First-principles data

compound; symmetry; system; functional; volume per atom [Å^3/atom]; lab value
SnO2 (tin dioxide); P3221, #154; -; PET-OMAD-S+D3(BJ) (machine-learned potential); 15; SnO2 (P42/mnm): volume 11.97 Å³/atom (diffraction)
SrAl2ZrO6; R32, #155; at p = 6 GPa; GGA-PBE; 10; -